r2SCAN gives MoHg3O6 [R-3] a calculated VBM–CBM gap of 1.03 eV.

r2SCAN predicts that ScNa4As [I4/mmm] has a cell volume per atom of 32.5 Å^3/atom.

r2SCAN predicts that the (110) surface of NiCuBe2 [Fm-3m] (no spin) has a workfunction of 5.11 eV.

r2SCAN predicts that VCu3O4 [I-42m] has a heat of formation of -1.34 eV per atom.

PBEsol gives Cd4TlO4 [I4/m] a rigidity modulus of 31 GPa and a Young's modulus of elasticity of 82 GPa.

HSE06 gives ZnO2 [Pa-3] a magnetization M of 0.00 μB per atom.

r2SCAN+rVV10 gives Al2MnSb2Te [P3m1] a rigidity modulus of 22 GPa and a Young's modulus of elasticity of 58 GPa.

r2SCAN, without spin-orbit coupling, over all directions gives SnGe3O8 [Immm] an electron band mass of 0.25 m₀.

HSE06 gives tetragonal scheelite BiVO4 [I41/a] a calculated VBM–CBM gap of 3.24 eV.

HSE06+D3 gives HBO [Pmmn] a calculated VBM–CBM gap of 7.04 eV.

r2SCAN+rVV10 gives hexagonal BN a cell volume per atom of 8.8 Å^3/atom. In experiments on BN (P63/mmc), the volume is 9.04 Å³/atom (diffraction).

a fit to the RPA's screening (on r2SCAN's bands) gives VLiO3 [Cc] a screening wave vector of 1.24 Å⁻¹.

r2SCAN+rVV10 predicts that Pd6TeO8 [Fm-3m] has a rigidity modulus of 37 GPa and a Young's modulus of elasticity of 103 GPa.

HSE06 gives Hf2Co2SnTe [P-4m2] a calculated VBM–CBM gap of 1.34 eV.

vdW-DF-cx predicts that BiPdSbO6 [P312] has a theoretical density of 7.44 g/cm3 and an E_hull (compound itself excluded from the hull) of -1 meV per atom.

r2SCAN+U gives V4CaO10 [Pmm2] a maximum local magnetic moment of 0.69 μ_B, a μ_0M of 0.00 T and an energy gain of the FM state over the most stable alternative spin configuration of -23 meV per magnetic atom.

r2SCAN+U predicts that MoAlO3 [P2_1/m] has a r2SCAN+U BTE phonon MFP at 50% thermal conductivity accumulation at 300 K of 114.9 nm, a Γ_4ph/Γ_total of heat-carrying phonons at 300 K (r2SCAN+U, BTE) of 3.8 % and a r2SCAN+U isotope effect P = κ_pure/κ_nat − 1 on the lattice thermal conductivity at 300 K of 5.2 %.

r2SCAN+U gives Rh2CoO4 [Pnma] a maximum local magnetic moment of 2.36 μ_B, a μ_0M of 0.00 T and an energy gain of the FM state over the most stable alternative spin configuration of -2 meV per magnetic atom. Experimentally, Rh2CoO4 (Fd-3m) has an ordered moment of 3.11 μB (for Co, at 4 K, by neutron diffraction, on a powder).

r2SCAN+rVV10 predicts that BeRb2I4 [P2_1/m] has a theoretical density of 4.06 g/cm3, an E_hull (compound itself excluded from the hull) of -38 meV per atom and a cohesive energy of 2.90 eV per atom.

r2SCAN+DMFT at 600 K with no U on the anions and a fixed double counting predicts that Mn2NSe [Cmcm] (double counting: fixed, bands: r2scan, kelvin: 600, wavelength: 5000) has a paramagnetic gap from the DMFT optics calculation of 0.0 eV, a R(5000 nm) from DMFT of 69 %, an optical absorption coefficient α at λ = 5000 nm (DMFT) of 14.3 per μm, a ∫σ_DMFT(ω)dω/∫σ_band(ω)dω for ħω below 0.5 eV of 49 %, a DMFT solar absorptance of a flat surface of 57 % and a visible light transmittance of a 10 nm metal film (DMFT) of 42 %.

G0W0@r2SCAN gives Po2Te [P3112] a τ_e at 2 eV (G₀W₀) of 9.3 fs, a G₀W₀ IMFP for 2 eV electrons of 7.8 nm, a G₀W₀ IMFP for 5 eV electrons of 5.4 nm, an inelastic lifetime τ of 2 eV holes in the G0W0 approximation of 10.0 fs and a G0W0 hole inelastic mean free path at 2 eV of 9.3 nm.

r2SCAN predicts that Pd3K4Cs2C6 [C222_1] (temperature: 300) has a largest principal value of the r2SCAN BTE lattice thermal conductivity tensor at 300 K of 2.86 W m-1 K-1, a Tr(κ_L)/3 of the isotopically pure material at 300 K (BTE, r2SCAN functional) of 2.03 W m-1 K-1, a r2SCAN BTE 4ph share of heat-carrying phonon scattering at T = 300 K of 23.0 %, a cutoff MFP giving half of the total lattice thermal conductivity at 300 K by the BTE with the r2SCAN meta-GGA of 5.7 nm, a r2SCAN phonon thermal conductivity in the a direction at 300 K from Boltzmann transport theory of 2.86 W m-1 K-1 and a b-axis lattice thermal conductivity at 300 K from the Boltzmann transport equation with r2SCAN of 2.81 W m-1 K-1.

HSEsol gives CoNiAgO4 [P2_1/m] a heat of formation of -0.90 eV per atom.

r2SCAN+rVV10 gives TlSbO2 [C2/c] a heat of formation of -1.21 eV per atom.

r2SCAN+rVV10 gives BiKS2 [R-3m] a bulk modulus of 45 GPa.

r2SCAN predicts that MgCa3O [Pm-3m] has a bulk modulus of 44 GPa.

HSE06 predicts that SnTl2Cl6 [Fm-3m] has a calculated VBM–CBM gap of 3.65 eV.

r2SCAN predicts that a (011) slab of NbGe2 [Fddd] has a workfunction of 4.38 eV.

r2SCAN predicts that cubic pyrochlore Ta2Ca2O7 has a r2SCAN phonon thermal conductivity in the a direction at 300 K from Boltzmann transport theory of 3.25 W m-1 K-1, a b-axis lattice thermal conductivity at 300 K from the Boltzmann transport equation with r2SCAN of 3.25 W m-1 K-1, a lattice thermal conductivity κ_L in the c direction at 300 K from the phonon BTE with the r2SCAN functional of 3.25 W m-1 K-1, a cutoff MFP giving half of the total lattice thermal conductivity at 300 K by the BTE with the r2SCAN meta-GGA of 12.3 nm, a Tr(κ_L)/3 of the isotopically pure material at 300 K (BTE, r2SCAN functional) of 3.27 W m-1 K-1 and a r2SCAN BTE 4ph share of heat-carrying phonon scattering at T = 300 K of 18.5 %.

r2SCAN+U predicts that MnLiF3 [P-3c1] has a cell volume per atom of 10.5 Å^3/atom.

r2SCAN gives Zn5Ba2O7 [Cmc2_1] a maximum electromechanical coupling coefficient k_t² of 0.4 %, a maximum longitudinal piezoelectric coefficient d_33 of 2.8 pC/N, a maximum longitudinal piezoelectric stress coefficient of 0.27 C/m2, a maximum effective transverse piezoelectric coefficient e31,f of 0.45 C/m2, a maximum longitudinal piezoelectric voltage coefficient of 25.7 mV m/N and a highest thin-film figure of merit for energy harvesting (e31,f²/ε) of 1.4 GPa.

r2SCANh gives IrTa3O9 [P63] a static relative permittivity of 37.0.